| Compound | Symmetry | System | Method | V/N [Å3/atom] | measured |
|---|---|---|---|---|---|
| Mo₅N₃W | P3m1, #156 | +2% biaxial strain in the (0001) plane | r2SCAN | 12.2 | - |
| NaCl-type LaS | - | - | AM05 | 24.9 | volume 24.24 Å³/atom (diffraction) |
| TaWGe | P-62m | - | HSE06 | 15.9 | - |
| Ag₃CuHg₂S₈Si₂ | P1, #1 | at 1.5 GPa | HSE06 | 21.3 | - |